We ran DFT-PBEsol on GaIn6SeTe6 in R3m (biaxially strained by +2% in the (0001) plane) and found that its cell parameter a is 4.375 Å, its c is 71.80 Å, its calculated density is 6.709 g cm⁻³, its average nearest-neighbor distance is 3.026 Å, its shortest Se nearest-neighbour distance is 2.883 Å and its longest Se–X distance (X = first-shell neighbor) is 2.906 Å.

We ran DFT-PBEsol on Bi4CdGa4Pd in C222 (P = 4.5 GPa) and found that its cell parameter a is 6.501 Å, its cell length b is 11.77 Å, its c is 6.014 Å, its calculated density is 9.629 g cm⁻³, its average nearest-neighbor distance is 2.752 Å and its average distance from the Pd site to its 8 nearest neighbors is 2.752 Å.

We ran DFT-PBE on CoSO4 in Cmcm (at 4.5 GPa) and found that its cell parameter a is 5.216 Å, its cell length b is 7.807 Å, its c is 6.449 Å, its calculated density is 3.920 g cm⁻³, its average nearest-neighbor distance is 1.575 Å and its shortest O nearest-neighbour distance is 1.475 Å. Experimentally, CoSO4 (Cmcm) has a = 5.198 Å (298 K, powder X-ray diffraction, on the paper's own axes). Experimentally, CoSO4 (α, Cmcm) at ambient pressure has a density of 3.86 g/cm³ (298 K, crystallographic).

We ran DFT-PBE on GaO6Sr2Ta in I4/m (biaxially strained by -1% in the (001) plane) and found that its cell parameter a is 5.563 Å, its c is 8.102 Å, its calculated density is 6.913 g cm⁻³, its average nearest-neighbor distance is 2.119 Å, its shortest O nearest-neighbour distance is 1.985 Å and its longest O–X distance (X = first-shell neighbor) is 2.047 Å. Experimentally, unstrained GaO6Sr2Ta (I4/m) has a = 5.577 Å (X-ray powder diffraction).

We ran DFT-PBEsol on MoSi4W in Cmme (biaxially strained by -1% in the (010) plane) and found that its cell parameter a is 4.482 Å, its cell length b is 7.859 Å, its c is 8.962 Å, its calculated density is 8.252 g cm⁻³, its average nearest-neighbor distance is 2.586 Å and its shortest W nearest-neighbour distance is 2.592 Å.

When Ga2O3 in Ia-3 (P = 10 GPa) is calculated with DFT-PBE, the cell parameter a is 9.261 Å, the calculated density is 6.271 g cm⁻³, the average nearest-neighbor distance is 1.938 Å, the shortest O nearest-neighbour distance is 1.932 Å, the longest O–X distance (X = first-shell neighbor) is 2.035 Å and the volumetric strain is -4.847 %. In the lab, Ga2O3 (Ia-3) shows a = 9.255 Å (film, X-ray diffraction). In the lab, Ga2O3 (α (corundum), R-3c) at ambient pressure shows a density of 6.4762 g/cm³ (297 K, X-ray density).

When Ba2O9SrTi3 in P4mm is calculated with DFT-PBEsol, the cell parameter a is 3.939 Å, the c is 11.96 Å, the calculated density is 5.814 g cm⁻³, the average nearest-neighbor distance is 2.085 Å, the shortest O nearest-neighbour distance is 1.835 Å and the longest O–X distance (X = first-shell neighbor) is 1.974 Å.

When GeSi2 in Imm2 (P = 0.5 GPa) is calculated with DFT-PBEsol, the cell parameter a is 3.899 Å, the cell length b is 11.68 Å, the c is 5.500 Å, the calculated density is 3.416 g cm⁻³, the average nearest-neighbor distance is 2.367 Å and the shortest Si nearest-neighbour distance is 2.348 Å.

We ran DFT-PBEsol on NbTa5 in P2/m ([001] axis strained uniaxially by +2.4%) and found that its cell parameter a is 2.820 Å, its cell length b is 4.592 Å, its c is 8.240 Å, its calculated density is 15.53 g cm⁻³, its average nearest-neighbor distance is 2.820 Å and its shortest Ta nearest-neighbour distance is 2.820 Å.

We ran DFT-PBEsol on CIn2S in P3m1 and found that its cell parameter a is 3.790 Å, its c is 6.622 Å, its calculated density is 5.517 g cm⁻³, its average nearest-neighbor distance is 2.269 Å, its shortest S nearest-neighbour distance is 2.547 Å and its longest S–X distance (X = first-shell neighbor) is 2.747 Å.

When DyGa4Ni in Cmcm is calculated with DFT-PBE, the cell parameter a is 4.108 Å, the cell length b is 15.29 Å and the c is 6.583 Å.

When Al2GeSiO7 in Cm (+1% biaxial strain in the (001) plane) is calculated with DFT-PBE, the cell parameter a is 6.495 Å, the cell length b is 7.969 Å, the c is 4.941 Å, the calculated density is 3.689 g cm⁻³, the average nearest-neighbor distance is 1.715 Å and the shortest Si nearest-neighbour distance is 1.600 Å.